First-principles data

We ran r2SCAN meta-GGA on LiMgAs in #129 and found that its density ρ is 2.95 g/cm^3, its ΔE vs. competing phases is 20 meV per atom and its cohesive energy is 2.93 eV per atom. When CsTmS2 in #166 is calculated with HSE06 hybrid DFT (remark: 4f levels left out), the calculated bandgap is 2.91 eV. When LaCuOTe in P4/nmm is calculated with r2SCAN+rVV10, the volume per atom is 20.1 Å^3/atom. We ran HSE06 hybrid DFT on Ba(N3)Cl in #11 and found that its calculated bandgap is 5.41 eV. We ran HSE06 hybrid DFT on cadmium hydroxide in #31 and found that its calculated bandgap is 3.41 eV. As measured, Cd(OH)2 (P-3m1) has a band gap of 4.45 eV (nanostructure, 40 nm, optical absorption). We ran r2SCAN meta-GGA on Li8B2O7 in #3 and found that its density ρ is 1.98 g/cm^3, its ΔE vs. competing phases is 170 meV per atom and its cohesive energy is 4.81 eV per atom. When Co3AuN in #221 is calculated with r2SCAN meta-GGA, the largest local moment is 1.62 Bohr magnetons, the μ_0M is 1.06 T, the magnitude of the spin polarization at the Fermi level is 54 % and the energetic preference for ferromagnetism over the lowest-lying alternative ordering is 65 meV per magnetic atom. When RuTcBr2Cl4 in #12 is calculated with r2SCAN+rVV10, the volume per atom is 24.7 Å^3/atom. We ran r2SCAN meta-GGA on Mg4ZnO5 in I4/m (no spin) and found that its compression modulus is 172 GPa. When Zr4CoP in #124 is calculated with r2SCAN meta-GGA, the formation energy from the elements is -0.62 eV per atom. When CrMoCl6 in #148 is calculated with DFT (PBE), the calculated smallest direct band-gap energy E_g,dir is 0.59 eV. When CaAuZn2Al4 in #123 is calculated with r2SCAN meta-GGA, the calculated bandgap is 0.00 eV.